DFT results

PBE gives Zr2HfN3 [Pmmn, No. 59] a theoretical band-gap energy of 0.00 eV. PBE gives an isolated sheet of WSSe (remark: doubtful) an ionization potential of 5.06 eV. PBE gives the (10-10) surface of 4H-SiC [P63mc] (8.0 Å film, hydrogen-capped) an ionization potential of 5.02 eV. LDA gives the (001) surface of Cu [Fm-3m] (7.1 Å film) an electronic DOS in a window of about ±0.2 eV centered on the Fermi energy of 0.352 states/eV per atom. PBE predicts that zinc-site boron (site 2 of 2) in ordered Mg0.25Cd0.25Zn0.5O [Pm, No. 6] (sublattice concentration 1/8) has a theoretical max. energy gap near EF of 0.937 eV and a theoretical energy of the lowest unoccupied state relative to the highest occupied state of 0.000 eV. PBE gives Cu5W [P6322, No. 182] an electronic DOS in a window of about ±0.4 eV centered on the Fermi energy of 0.635 states/eV per atom. PBE+rVV10L predicts that the (100) surface plane of VTiGeSi3 [C2, No. 5] (8.3 Å thick) (remark: doubtful: it includes the strain energy of another functional's geometry) has an E_surf of 2.01 J/m^2. PBE predicts that Pd12In3Pb [Im-3m] has an E_f of -0.38 eV per atom. PBE+D3(BJ) gives a S_Cl center in bismuth tellurochloride [P63mc, No. 186] (1 in every 8 substituted) (remark: doubtful: the moment doesn't fit the electron count, so bands are partly filled on this k-mesh) a total spin moment per cell of 0.890 μ_B and a max. atomic spin moment ms of 0.184 μ_B. Measurements on undoped ZnO (zinc blende, F-43m) find a band gap of 3.27 eV. r²SCAN predicts that a N_O center in zinc-blende ZnO (12.5% N doping) has a theoretical max. energy gap near EF of 0.955 eV and a theoretical energy of the lowest unoccupied state relative to the highest occupied state of 0.000 eV. rev-vdW-DF2 gives an isolated sheet of antimony oxysulfide [C2/m, No. 12] (1-layer) an ionization potential of 5.50 eV. In the lab, AgGaSe2 (I-42d) shows a = 5.96 Å and a density of 5.84 g/cm³ (chalcopyrite, X-ray). PBEsol predicts that chalcopyrite silver gallium selenide has a cell length a of 5.917 Å, a cell length c of 11.11 Å, a crystallographic density Dx of 5.733 g/cm3, an average distance from each atom to its closest neighbor of 2.470 Å and an average distance between Ga and its 4 nearest neighbours of 2.426 Å. PET-OMAD-S+D3(BJ) (machine-learned potential) predicts that the (11-20) surface plane of ordered Ga0.5Al0.5P [P3m1, No. 156] (7.6 Å thick) has an E_surf of 1.15 J/m^2. MS2 gives a sheet of 2H-TaS2 [P63/mmc] (1 layer) an electronic DOS in a window of about ±0.2 eV centered on the Fermi energy of 0.741 states/eV per atom. As measured, SnS2 (P-3m1) has an ionisation energy of 6.44 eV (single crystal, 300 K, slight surface contamination, possible band bending, XPS). HSE06@PBE predicts that an isolated sheet of berndtite (tin disulfide) [P-3m1, No. 164] (1-layer) has an ionization potential of 7.32 eV. HSE06@PBE gives ordered CdSnAs0.5P1.5 [C2, No. 5] a theoretical max. energy gap near EF of 0.795 eV and a theoretical energy of the lowest unoccupied state relative to the highest occupied state of 0.795 eV. PET-OMat-S (machine-learned potential) gives Cl substituting for S in CuAl2O2S2 [Imma] (1 in 8) an energy of substitution of -0.81 eV. When GaP (F-43m) is measured, the surface energy is 0.94 J/m² ((110) face, fracture energy, fracture experiments). SevenNet-l3i5 (machine-learned potential) predicts that the (11-20) surface plane of wurtzite gallium phosphide (11.5 Å thick) has an E_surf of 0.62 J/m^2. LDA predicts that an isolated sheet of Bi5SbTe9 [Cm, No. 8] (1-layer) has an E_vac − E_CBM of 4.56 eV. PBE predicts that the (010) surface plane of PtZrGe2 [Pmn21, No. 31] (12.5 Å thick) has an E_vac − EF of 3.78 eV. Experiment gives Ge (Fd-3m) a volume of 22.63 Å³/atom (diffraction). PBEsol predicts that 2H-germanium has a volume per atom of 22.9 Å3/atom. HSE06@PBE gives the (11-20) surface of GaBP2 [R3m] (3.5 Å film) a theoretical lowest direct bandgap of 2.344 eV. PBEsol gives Mo2TiS4 [C2/m, No. 12] an electronic DOS in a window of about ±0.2 eV centered on the Fermi energy of 0.655 states/eV per atom. LDA gives the (110) surface of TiNiCu [I4mm] (8.7 Å film) an electronic DOS in a window of about ±0.2 eV centered on the Fermi energy of 0.585 states/eV per atom.